Simulation summary

Na2PtH4 (P4/mmm) / HSE06 / calculated band gap 0.53 eV
Cr$_{2}$Al (I4/mmm, No. 139) / r2SCAN / calculated band gap 0.00 eV
RbTlS$_{2}$ (I$\bar{4}$m2, No. 119) / HSE06 / calculated band gap 1.77 eV
scheelite sodium rhenate(VII) / DD-r2SCANH with spin-orbit coupling / calculated band gap 7.31 eV
KAlH$_{4}$ (potassium tetrahydroaluminate) (Cmcm, No. 63) / HSE06 / calculated band gap 6.29 eV
ThRb2I6 (Fm-3m) / HSEsol / calculated band gap 3.81 eV
Sr$_{2}$MgSb$_{2}$ (Cmc2$_{1}$, No. 36) / PBE / calculated band gap 0.92 eV
LaB$_{2}$O$_{4}$Cl (C2, No. 5) / HSE06 / calculated band gap 6.63 eV
TaI$_{3}$Br (P$\bar{1}$, No. 2) / evGW0 / calculated band gap 1.89 eV
(SOCl$_{2}$)(PO$_{2}$Cl$_{3}$) (P1, No. 1) / r2SCAN+D4 / calculated band gap 3.50 eV
CsAgZnS$_{2}$ (Cmme, No. 67) / HSE06 / calculated band gap 3.26 eV; vs observed: band gap 2.12 eV (UV-vis diffuse reflectance)
NaLiTiO$_{3}$ (C2/c, No. 15) / r2SCAN / calculated band gap 4.01 eV
Ti$_{2}$MnCo$_{3}$Sb$_{3}$ (Imm2, No. 44) / PBE / calculated band gap 0.00 eV
Rb$_{2}$Al$_{2}$Se$_{3}$S (C2/c, No. 15) / HSEsol / calculated band gap 3.86 eV
Ag2BaSiSe4 (I-42m) / HSE06 / calculated band gap 1.24 eV; vs observed: band gap 1.83 eV (tetragonal)
ZnCoGeS$_{4}$ (I$\bar{4}$2m, No. 121) / r2SCAN / calculated band gap 0.94 eV
K$_{2}$MgSiS$_{4}$ (P2$_{1}$, No. 4) / HSE06 / calculated band gap 4.73 eV
orthorhombic silver indium disulfide / HSE06 / calculated band gap 1.67 eV; vs observed: band gap 1.96 eV (orthorhombic, single crystal)
KNaSO4 (P3m1) / GW (G0W0@r2SCAN) / calculated band gap 9.09 eV
Mg$_{2}$BeN$_{2}$ (Ibam, No. 72) / HSE06 / calculated band gap 4.52 eV
CaZr$_{3}$Se$_{6}$Cl$_{2}$ (R$\bar{3}$m, No. 166) / HSE06 / calculated band gap 1.22 eV
Na3AsS4 (P-421c) / HSE06 / calculated band gap 2.70 eV
NiFeTe$_{2}$ (P$\bar{3}$m1, No. 164) / r2SCAN / calculated band gap 0.00 eV
Ga$_{2}$GeSe (I$\bar{4}$2d, No. 122) / HSE06 / calculated band gap 1.20 eV
CuVO3 (Cmcm) / HSE06 / calculated band gap 1.02 eV
KTlF$_{4}$ (P2$_{1}$/m, No. 11) / HSE06 / calculated band gap 3.99 eV
YFeI (P6$_{3}$/mmc, No. 194) / HSE06 / calculated band gap 0.00 eV
Cu4TiTe4 (P-42m) / HSE06 / calculated band gap 1.02 eV
NaCu$_{2}$InI$_{6}$ (Cm, No. 8) / r2SCAN+rVV10 / calculated band gap 0.00 eV
BaMgS2 (Cmcm) / r2SCAN+rVV10 / calculated band gap 2.64 eV
AgGaI$_{4}$ (I$\bar{4}$, No. 82) / r2SCAN / calculated band gap 2.83 eV
AgCo$_{2}$GaSe$_{4}$ (Pmn2$_{1}$, No. 31) / r2SCAN+rVV10 / calculated band gap 1.11 eV